Pd₂CuIn [P4/mmm], (110) biaxial strain, ε = -1% by WC => DOS near EF (about ±0.2 eV) 0.209 states/eV per atom, Fermi-surface average of vF 6.121 10⁵ m/s
Ni₃Fe [Pmmn], (001) biaxial strain, ε = -2% by DFT-r2SCAN => DOS near EF (about ±0.2 eV) 0.645 states/eV per atom, spin polarisation near the Fermi level -60.39 %, maximum local spin moment 3.038 Bohr magnetons [lab value: unstrained Ni3Fe (Cu3Au type (L1_2), Pm-3m): ordered moment 2.97 μB (for Fe, 298 K, neutron diffraction and magnetization)]
cadmium monoxide [Fm-3m], (001) biaxial strain, ε = +1% by rev-vdW-DF2 => DOS near EF (about ±0.2 eV) 0.229 states/eV per atom, Fermi-surface average of vF 2.159 10⁵ m/s, strain energy 1.456 meV per atom, mean in-plane stress σ∥ (positive = tensile) 1.839 GPa
CrMoRu₆ [P-6m2], +1% [11-20] uniaxial strain by DFT-PBEsol => DOS near EF (about ±0.2 eV) 1.062 states/eV per atom, strain energy 1.900 meV per atom, uniaxial stress σ (positive in tension) 4.390 GPa
CuMnO2 [R-3m] by MS0 => DOS near EF (about ±0.2 eV) 0.392 states/eV per atom, Fermi-surface average of vF 2.042 10⁵ m/s, spin polarisation near the Fermi level 100 %, maximum local spin moment 3.857 Bohr magnetons [lab value: CuMnO2 (triclinic, magnetically ordered, P-1): ordered moment 3.05 μB (powder, for Mn, earlier neutron diffraction)]
Ti2NiAl3 [R-3m], on the lattice of Hf2NiAl3 by DFT-r2SCAN => DOS near EF (about ±0.2 eV) 0.569 states/eV per atom, spin polarisation near the Fermi level -17.21 %, Hill shear modulus 74.72 GPa, VRH Young's modulus 176.7 GPa, elastic constant C11 199.5 GPa, elastic constant C12 43.31 GPa
Mo5Cu2 [C2/m] by HISS => DOS near EF (about ±0.2 eV) 0.407 states/eV per atom
GaAuTe₂ [R-3m] by DFT-HSE06 => DOS near EF (about ±0.2 eV) 0.426 states/eV per atom, Fermi-surface average of vF 9.066 10⁵ m/s